First-principles data

According to DFT (r2SCAN), Ca1 In2 S4 (Cccm) has a formation energy of -1.21 eV per atom. According to hybrid DFT (HSE06), Ba1 Ge2 Hf1 O7 (P2$_{1}$/c) has a calculated least direct gap of 5.82 eV. In experiments on SmBO3 (P1), the volume is 11.80 Å³/atom (diffraction). According to DFT (r2SCAN), π-SmBO$_{3}$ (C2/c) has a volume of 11.6 Å³ per atom. According to DFT (r2SCAN), the As5 Lu3 O12(3$\bar{1}$$\bar{2}$1) surface (R3) has a surface energy of 0.77 J/m². According to DFT (r2SCAN), Co4 Fe3 Zn1 (R$\bar{3}$m) has a density of 8.57 g/cm³, an energy above competing phases of 21 meV/atom, a cohesive energy of 4.45 eV/atom and a states at Fermi level of 0.46 per eV per atom. According to DFT (r2SCAN), Be1 Ni1 Ta1 (P4/nmm) (remark: the magnetic order is undecided) has a largest atomic moment of 0.13 μB, a magnetisation of 0.09 T, a size of the spin polarisation at Fermi level of 8 % and a lead of parallel spins over the best other order of 2 meV per magnetic atom. At the r2SCAN+rVV10 level, Ag1 Al1 Be2 Te4 (I$\bar{4}$2m) shows a volume of 26.2 Å³ per atom. At the hybrid DFT (HSE06) level, Cl1 Mg1 Sb1 Sr1 (P4/nmm) shows a calculated band gap of 1.82 eV. At the DFT (r2SCAN) level, Cu2 Ga1 Sr1 (R$\bar{3}$m) shows a net magnetic moment of 0.00 μB per atom. According to DFT (r2SCAN), Ca2 Ni13 Sr2 (R$\bar{3}$m) (remark: the magnetic order is undecided) has a largest atomic moment of 0.58 μB, a magnetisation of 0.00 T, a size of the spin polarisation at Fermi level of 0.00 % and a lead of parallel spins over the best other order of 0.0 meV per magnetic atom. At the r2SCAN+rVV10 level, Al1 Cl6 Ir1 (C2) shows a formation energy of -1.32 eV per atom. At the DFT (r2SCAN) level, the Al2 Th1(110) surface (I4$_{1}$/amd) shows a work function of 3.91 eV. According to DFT (r2SCAN), Zr3Te (P42/n) has a shear modulus of 42 GPa and a Young's modulus of 113 GPa. At the DFT (r2SCAN) level, Li1 Mg1 O6 Sc1 Te1 (P1) shows a volume of 11.3 Å³ per atom. At the r2SCAN, against HSE06's band edges level, interstitial Cl in CaHf2SiO7 (Cmcm) shows a defect's donor level, below the conduction-band bottom of 3.69 eV, a defect's acceptor level, above the valence-band top of 2.28 eV and a defect's deepest level, from the nearer band edge of 2.28 eV. At the DFT (r2SCAN) level, C1 Co1 Np1 (P4$_{2}$/mmc) shows a density of 10.89 g/cm³, an energy above competing phases of 46 meV/atom, a cohesive energy of 5.73 eV/atom and a states at Fermi level of 0.84 per eV per atom. At the HSEsol level, Hf1 O12 Sn4 Zr3 (P1) shows a formation energy of -2.71 eV per atom. According to r2SCAN+rVV10, Cs1 Nb3 O6 (Cm) (remark: the magnetic order is undecided) has a largest atomic moment of 0.30 μB, a magnetisation of 0.13 T and a lead of parallel spins over the best other order of 0.0 meV per magnetic atom. At the DFT (r2SCAN) level, a neutral Mn vacancy in MnFe6Si (Cmmm) shows a change of the net moment by a vacancy of 6.09 μB. At the RPBE level, the C2 Te1 Y2(11$\bar{2}$) surface (C2/m) shows an adsorption energy of OH by RPBE of -1.34 eV, an adsorption energy of H2O by RPBE of -0.65 eV and an adsorption energy of OH less that of H2O by RPBE of -0.69 eV. According to r2SCANh, Be1 N2 Th1 (P2$_{1}$) has a calculated band gap of 2.97 eV. At the DFT (r2SCAN) level, the Os1 Si2(20$\bar{1}$) surface (C2/m) shows a work function of 5.16 eV. At the DFT (r2SCAN) level, the Lu2 O12 Si3 Sr3(211) surface (Ia$\bar{3}$d) (remark: may be polar) shows a surface energy of 1.82 J/m². According to DFT (r2SCAN), Au2SiS3 (P-1) has a shear modulus of 5 GPa and a Young's modulus of 12 GPa. At the DFT (r2SCAN) level, Ag1 Rh3 Sn2 (C2/m) shows a net magnetic moment of 0.00 μB per atom. Measurements on Se2 Si1 (Ibam) find a formation enthalpy of -0.61 eV/atom (298 K, thermochemical tables). At the r2SCAN+rVV10 level, Se2 Si1 (P2$_{1}$/c) shows a formation energy of -0.50 eV per atom. According to DFT (r2SCAN), DyPaO4 (I41/a) (remark: 4f moments left out) has a net magnetic moment of 0.00 μB per atom. As measured, O4 S1 Sr1 (Pnma) has a volume of 12.83 Å³/atom (diffraction). At the HSEsol level, O4 S1 Sr1 (P2$_{1}$/c) shows a volume of 13.0 Å³ per atom. According to r2SCAN+rVV10, S1 Sn1 (Ama2) has a net magnetic moment of 0.00 μB per atom. According to r2SCAN+rVV10, the Re2 Sc2 Ta2 W3(001) surface (I4mm) has a surface energy of 2.12 J/m². At the HSE06+D3 level, AuBr (P3221) shows a net magnetic moment of 0.00 μB per atom. According to DFT (r2SCAN), Cu2 Mo4 O13 (P$\bar{1}$) has a volume of 14.7 Å³ per atom.